DFT results

At the PBEsol level, BiNbO6Pb2 (space group Amm2) shows a computed VBM–CBM gap of 1.57 eV.
According to WC, CeSn3 (space group Pm-3m) has a N(E) within ~0.2 eV of EF of 1.329 states/eV per atom.
According to r2SCAN, 2H-SiC (space group P63mc) (remark: doubtful: it includes the strain energy of another functional's geometry) has an energy difference ΔE with respect to the P3m1 phase of 2.99 meV/atom.
According to LDA, B3InSb4 (space group R3m) has a V/N of 20.8 Å³/atom.
At the PBE level, NbTiN2 (space group P3m1) shows a V/N of 12.8 Å³/atom.
Experiment gives Sc5Sn3 (P63/mcm) a = 8.35, c = 6.055 Å (diffraction). At the PBEsol level, Sc5Sn3 (space group P63/mcm) shows a mass per unit volume of 5.332 g/cm3, an avg. NN distance rNN of 2.897 Å, an a-axis length of 8.343 Å, a c of 6.002 Å and a mean radius of the first coordination shell around the scandium site of 3.286 Å.
In the lab, CoNi (alloy, Fm-3m) at ambient pressure shows an ordered moment of 1.8 μB (for Co, neutron diffuse scattering). According to r2SCAN, L10 CoNi (external pressure of 10 GPa) has a N(E) within ~0.2 eV of EF of 0.678 states/eV per atom, an average Fermi velocity of 4.613 10⁵ m/s, a spin polarisation near the Fermi level of -64.19 % and a maximum local spin moment of 1.907 μ_B.
According to rev-vdW-DF2, GaSe (gallium selenide) (space group P63/mmc) has a N(E) within ~0.2 eV of EF of 0.301 states/eV per atom.
At the LAK level, Pd3Ru2PtSi3 (space group Amm2) (-1% biaxial strain in the (001) plane) shows a N(E) within ~0.2 eV of EF of 0.505 states/eV per atom.
Measurements on unstrained CuGaSe2 (chalcopyrite, I-42d) find a band gap of 1.68 eV. According to PBEsol+D3, chalcopyrite copper gallium diselenide (space group I-42d) (+3% strain applied along the [110] axis) (remark: doubtful: the gap is so narrow that the bands may be crossed or inverted) has a computed minimum direct band gap of 0.134 eV.
At the PBEsol level, Ga5InNSb5 (space group Pmm2) shows a V/N of 25.8 Å³/atom.
At the PET-OMAD-S (machine-learned potential) level, In2N5Sc2Y (space group R3m) (-0.75% strain applied along the [11-20] axis) shows a V/N of 12.3 Å³/atom.
At the PBEsol level, BeCdSeTe (space group Amm2) shows a V/N of 22.2 Å³/atom.
According to PBEsol, LaScS3 (space group P3m1) has a computed minimum direct band gap of 1.877 eV.
According to vdW-DF-cx, LiNbO3-type lithium tantalate ((11-20)-plane biaxial strain: -2.4%) has an average electron effective mass of 0.85 m_0.
According to PBE0, Ge2K2Se5 (space group P21/m) ([001], [010] shear strain component = +2.25%) has a computed minimum direct band gap of 3.570 eV.
At the PBE level, Al2GaIn2Sb5 (space group C2) (remark: doubtful: the gap is so narrow that the bands may be inverted) shows a directional harmonic mean hole mass ⟨1/mh*⟩⁻¹ of 0.043 m_0.
Measurements on MgO (Fm-3m) find a volume of 9.33 Å³/atom (diffraction). According to PBE+D3(BJ), wurtzite magnesium oxide has a V/N of 12.2 Å³/atom.
At the GFN1-xTB (tight binding) level, brookite (titanium dioxide) ([010], [001] shear strain component = +1.8%) shows a strain energy per atom of 0.597 meV/atom and a shearing stress (τ) of 1.103 GPa.
Measurements on TlBr (Pm-3m) find a volume of 31.52 Å³/atom (diffraction). According to MS2, CsCl-type thallium bromide has a V/N of 30.9 Å³/atom.
According to PET-OMAD-S (machine-learned potential), GeSi9TaW4 (space group I4mm) has an E_f of -0.41 eV/atom.
When SrTiO3 (Pm-3m) at ambient pressure is measured, the volume is 11.91 Å³/atom (diffraction). According to PET-MAD-S 1.6+D3(BJ) (machine-learned potential), cubic SrTiO3 (space group Pm-3m) (at 2 GPa) has a V/N of 11.7 Å³/atom.
At the MACE-MPA-0 (machine-learned potential) level, SnPb3C4 (space group P3m1) shows an E_f of 1.25 eV/atom.
According to PBEsol, Bi2NbO6 (space group Pbca) (external pressure of 10 GPa) has a N(E) within ~0.4 eV of EF of 0.366 states/eV per atom.
According to MEAM (force field), Co2Pd (space group P-3m1) ((0001)-plane biaxial strain: -1%) has a V/N of 12.3 Å³/atom.
At the PBEsol+D3(BJ) level, CuPt-ordered AsGa2P (+1.5% strain applied along the [11-20] axis) shows a strain energy per atom of 1.835 meV/atom and a longitudinal stress in uniaxial tension (+) or compression (−) of 1.819 GPa.
According to PBEsol, an isolated sheet of Br4HgPb has an E_vac − E_VBM of 6.74 eV.
When Bi2S3 (Pnma) is measured, the smallest direct gap is 1.7 eV (electrodeposited film). According to LDA, Bi2S3 (bismuth sulfide) (space group R-3m) has a computed minimum direct band gap of 0.407 eV.
Experiment gives unstrained GaS (β, P63/mmc) a highest zone-centre phonon of 360.7 cm⁻¹ (293 K, A1g, Raman-active modes, Raman scattering). According to vdW-DF-C09, β-gallium(II) sulfide ((0001)-plane biaxial strain: +2%) (remark: without LO-TO splitting) has an ω_max(Γ) of 351 cm-1.
At the r²SCAN0 level, cubic perovskite GeO3Ti shows a computed minimum direct band gap of 4.128 eV.
At the r2SCAN level, T-lanthanum cuprate (space group I4/mmm) (-1% strain applied along the [001] axis) shows a N(E) within ~0.2 eV of EF of 0.162 states/eV per atom, a strain energy per atom of 0.926 meV/atom and a longitudinal stress in uniaxial tension (+) or compression (−) of -2.076 GPa.
At the PBE+U level, Gd2Li3Os (space group P63/mmc) shows an E_f of 0.04 eV/atom.